crystal	symmetry	system	expt.	method	remark	result
Ba2TaO4	I4/mmm	P = 2 GPa	-	HSE12	-	average volume per atom 15.7 Å³ per atom
WC-type NbN	P-6m2	+3% shear strain between [11-20] and [1-100]	NbN (Fm-3m): plasma energy = 9.15 eV (film, Drude-Lorentz fit to a published dielectric function)	PBEsol	doubtful	directionally averaged bare plasma frequency 1.752 eV
Cu2HfSe3	P21/m	-	-	PET-OMat-S (machine-learned potential)	-	lowest zone-center optical phonon frequency (negative if imaginary) 40.86 cm^-1; directionally averaged lattice thermal conductivity κ_L at room temperature 0.919 W m-1 K-1; direction-averaged lattice contribution to the thermal conductivity at room temperature with every element isotopically pure 0.922 W m-1 K-1
Mg4SnS4Te	R3m	-	-	HSE06	-	computed min. direct gap 2.310 eV; m_h* (harmonic average over directions) 0.457 m_0
K2SrSnTe4	I-42m	-	-	MS1	-	average volume per atom 38.4 Å³ per atom
K2CdSiSe4	I-42m	-	-	LMBJ	-	electron effective mass m* 0.37 m_0
Sn3Si2C3	Fmm2	on the lattice of Ge3Si2C3	-	LDA	-	mean density of states in a window of roughly ±0.2 eV centred on E_F 0.092 states/eV per atom
Zn2SnSe3S	Cm	-	-	r²SCAN	-	E_form -0.67 eV atom⁻¹
ordered In0.25Ga0.625Al0.125As	P3m1	-	-	HSE06	-	electron effective mass m* 0.06 m_0
Li3TaSe2Te2	Cmm2	+1.5% [010] uniaxial strain, lateral dimensions fixed	-	PBEsol	-	static dielectric constant 4.8
LaScS3	Cmcm	in the LaYS3 lattice	-	PBEsol	without LO-TO splitting	highest phonon wavenumber at q = 0 (without LO–TO splitting) 306 cm^-1
BaCuAgGeS3Se	P1	in the SrCuAgGeS3Se lattice	-	HSE06	-	lowest zone-center optical phonon frequency (negative if imaginary) 33.12 cm^-1
NiPtAl2	P4/mmm	+1.6% [001] uniaxial strain, lateral dimensions fixed	-	GAM	-	lowest zone-center optical phonon frequency (negative if imaginary) 125.7 cm^-1
TaNbAu	P4/nmm	-	-	PBEsol	-	lowest zone-center optical phonon frequency (negative if imaginary) 75.86 cm^-1; phonon-limited basal-plane resistivity at room temperature 20.20 uOhm cm; c-axis ρ_e-ph at room temperature 24.57 uOhm cm; electron-phonon coupling constant λ 0.489; mean free path l_e of conduction electrons at room temperature 5.965 nm
CsRbHgTe	F-43m	-	-	TASK	doubtful	m_h* (harmonic average over directions) 1.317 m_0
SnPbAuBr7	P1	-	-	r2SCAN-L	doubtful	m_h* (harmonic average over directions) 1.139 m_0
Sr2SnO2SeS	Cm	+1% (100) biaxial strain, out-of-plane dimension fixed	-	r²SCAN	without LO-TO splitting	highest phonon wavenumber at q = 0 (without LO–TO splitting) 590 cm^-1
GeSiS4	I-4	-	-	r²SCAN	-	m_h* (harmonic average over directions) 1.213 m_0; modulus of rigidity (Hill average) 19.10 GPa; E_Hill 46.46 GPa; second-order elastic constant C11 52.97 GPa; second-order elastic constant C12 -1.62 GPa
CsYZnSe3	Cmcm	in the CsYCdSe3 lattice	unstrained CsYZnSe3 (orthorhombic, Cmcm): band gap = 2.41 eV (single crystal, (010) face)	HSE06	-	computed energy gap 3.16 eV
CrB-type nickel monoboride	-	-	formation enthalpy = -46 kJ/mol (quoted from thermochemical reference data)	PBEsol	-	E_form -0.30 eV atom⁻¹
ordered AlSnSe1.5S0.5	Fmm2	-	-	HISS	-	average volume per atom 25.7 Å³ per atom
BaAuAs2	Cmcm	-	-	optB88-vdW	-	computed energy gap 0.00 eV
ZnAgAl2	P4/mmm	-	-	SCAN	-	mean density of states in a window of roughly ±0.2 eV centred on E_F 0.317 states/eV per atom
SnHg2TeSSe	P21	P = 1 GPa	-	HSE06	-	computed min. direct gap 1.389 eV
InSn	C2/m	-	-	WC	-	average volume per atom 26.5 Å³ per atom
sodium hexafluoroantimonate	R-3	-	NaSbF6 (Fm-3m): volume = 17.13 Å³/atom (diffraction)	PBEsol	-	average volume per atom 16.1 Å³ per atom
HfGeS2	R-3m	-	-	rev-vdW-DF2	-	lowest zone-center optical phonon frequency (negative if imaginary) 38.94 cm^-1
α-cristobalite silica	-	+2% (110) biaxial strain, out-of-plane dimension fixed	unstrained SiO2 (P42/mnm): optical gap = 8.75 eV (single crystal, 290 K, optical absorption threshold)	HSE06	-	computed min. direct gap 7.313 eV; E(ε) − E(0) 1.752 meV/atom; mean biaxial stress (tension positive) 0.919 GPa
In2Ga3BAs6	Pmm2	-	-	HSE06	-	computed energy gap 0.71 eV
Cr2Mn	Cmcm	+1.6% equibiaxial strain in (010)	-	HSE06	-	computed energy gap 0.00 eV
Ba3CaFe2Se9	P3m1	-	-	HSE06	not the ground state	average volume per atom 28.4 Å³ per atom
fluorite-type CoSi2	Fm-3m	-1% biaxial strain in the (001) plane	unstrained CoSi2 (Fm-3m): volume = 12.87 Å³/atom (diffraction)	r²SCAN	-	average volume per atom 12.4 Å³ per atom